Simulation summary

MACE-MPA-0 (machine-learned potential) gives RbO3Br in R3m (remark: doubtful: it relaxed to a cell whose proportions differ from the given one's by over 8%) a shear modulus (Hill average) of 9.70 GPa, a Young's modulus (Hill average) of 24.44 GPa, an elastic constant C11 of 37.45 GPa, an elastic constant C12 of 13.60 GPa, an elastic constant C13 of 11.59 GPa and an elastic constant C33 of 17.18 GPa.

PBEsol predicts that PtNa2H4 in I4/mmm (-1% biaxial strain parallel to (001)) has a transverse speed of sound in a polycrystal of 1.720 km/s and an elastic Debye temperature of 245.2 K.

PBEsol gives half-Heusler MgAuSn in F-43m a bulk modulus of 78 GPa.

PBEsol gives AlInN2 in P3m1 (+1.6% biaxial strain parallel to (0001)) a transverse speed of sound in a polycrystal of 3.739 km/s and an elastic Debye temperature of 525.0 K.

PBEsol gives MoTaN in P4/nmm a bulk modulus of 329 GPa.

As measured, Pt (Fm-3m) at ambient pressure has an electron–phonon coupling constant of 0.6 (empirical, from tunnelling, Tc and specific heat). PBEsol gives platinum (external pressure of 10 GPa) an electron-phonon coupling constant λ of 0.491 and an electrons' mean free path at 300 K of 6.731 nm.

HSE06 predicts that SnGeSe4 in I-4 has a computed smallest direct gap of 2.041 eV.

As measured, InTe (Fm-3m) at ambient pressure has a volume of 29.22 Å³/atom (diffraction). PBEsol predicts that NaCl-type indium(II) telluride (external pressure of 3 GPa) has a volume of 27.7 Å³ per atom.